## Ba₂OTe (P4/nmm)
HSE06 results
calculated least direct gap: 2.64 eV
lab value: band gap = 2.93 eV (single crystal, optical absorption edge)

## TlRb₂H₃S₃ (Cm)
HSE06 results
calculated band gap: 2.6 eV

## PbSb2O6-type CaSb₂O₆ (P-31m)
a fit to the RPA's screening (on r2SCAN's bands) results
inverse range of the screening: 1.43 Å⁻¹

## barium niobium oxide (BaNb₆O₁₆) (Amm2)
r2SCAN with independent particles and HSE06's gap, where absorption reaches 1 per μm results
remark: by direct transitions alone, 0.79 eV above the indirect gap
photon energy at which absorption reaches 1 per μm: 3.83 eV

## Ba2YTaO6 (Fm-3m)
r2SCAN results
mean electron effective mass: 0.66 electron masses

## InBr (P4/nmm)
r2SCAN, averaged at 300 K results
mean hole mass: 0.30 mₑ

## K₂NaNb₂O₁₄P₃ (Cc)
r2SCAN results
net magnetic moment: 0.0 μB per atom

## Rb2CuVS4 (Fddd)
r2SCAN+rVV10 results
density: 3.31 g/cm³
cohesive energy: 4.09 eV/atom

## Zn₃Tl₂SeS₄ (R3m)
r2SCAN+rVV10 results
hole mass in the heaviest direction: 1.80 mₑ
holes' distance to the next band at their edge: 0.24 eV
electrons' least distance to the next band, among the states near their edge: 0.93 eV
holes' least distance to the next band, among the states near their edge: 0.04 eV
mean mass of the heavier carrier: 1.05 mₑ
contrast between the electrons' and the holes' directions: 6.1

## Be₂Na₂AsP (Pmmn), temperature: 300, mass of: As, mass: 31.0
Boltzmann equation in r2SCAN, with As's mass set to 31 results
share of the lattice thermal conductivity that is tunnelling between modes at 300 K by the Boltzmann equation in r2SCAN, with one element's mass changed: 1 %
share of the heat-carrying phonons' scattering that is by four-phonon collisions at 300 K by the Boltzmann equation in r2SCAN, with one element's mass changed: 21 %
free path beyond which half of the heat is carried at 300 K by the Boltzmann equation in r2SCAN, with one element's mass changed: 19.3 nm

## sodium aluminum bromide (NaAlBr₄) (I-42m)
r2SCAN+rVV10 results
net magnetic moment: 0.0 μB per atom

## Na2Li(SH)3 (Cm)
r2SCAN+rVV10 results
volume: 16 Å³ per atom

## ThOF (F-43m)
r2SCAN+rVV10 results
remark: the magnetic order is undecided
largest atomic moment: 0.16 μB
magnetisation: 0.17 T
size of the spin polarisation at Fermi level: 54 %

## strontium rhodium silicide (SrRhSi₃) (I4mm)
r2SCAN results
volume: 18 Å³ per atom

## lutetium selenide (LuSe₃) (Cmcm)
r2SCAN+rVV10, from the optical spectrum results
plasma energy of the free electrons: 6.79 eV

## strontium tungsten oxide (Sr₃WO₆) (R-3)
r2SCAN results
remark: without LO-TO splitting
highest zone-center phonon frequency: 809 cm⁻¹

## vanadium molybdenum nickel boride (VMo₂NiB₃) (Cmcm)
r2SCAN+rVV10 results
net magnetic moment: 0.0 μB per atom

## Ni-Ir-Zn compound NiIrZn₂ (Fm-3m), compare: structure
PBE against the same structure results
energy in PBE above the lower structure in its try's report: 13 meV per atom

## MgGa2Ge2O8 (P21/c)
DD-r2SCANH with spin-orbit coupling results
excess of the least direct gap over the band gap by DD-r2SCANH: 0.04 eV

## yttrium zirconium hydride (Y₂ZrH₈) (R-3m)
r2SCAN results
logarithmic mean energy of the phonons that couple in r2SCAN: 23.7 meV
London penetration depth without defects in r2SCAN: 82 nm
coherence length without defects in r2SCAN: 1399 nm
product of λ and the phonons' mean square energy in r2SCAN: 1004 meV²

## manganese rhodium arsenide (MnRhAs) (P-62m)
r2SCAN results
density: 8.58 g/cm³
energy above competing phases: -19 meV/atom
cohesive energy: 4.36 eV/atom
states at Fermi level: 0.54 per eV per atom

## yttrium silver sulfide (YAgS₂) (I4₁md)
r2SCAN+rVV10 results
density: 5.01 g/cm³
energy above competing phases: 20 meV/atom
cohesive energy: 4.97 eV/atom

## tantalum nickel hydride (Ta₃NiH) (P4₂/mmc)
r2SCAN results
volume: 14 Å³ per atom

## cesium copper titanium selenide (CsCuTiSe₃) (Cmc2₁), gap: own, wavelength: 589, thickness: 500
r2SCAN+rVV10 with independent particles and r2SCAN+rVV10's gap, at long wavelengths results
long-wave refractive index by independent particles: 3.21
long-wave birefringence by independent particles: 0.831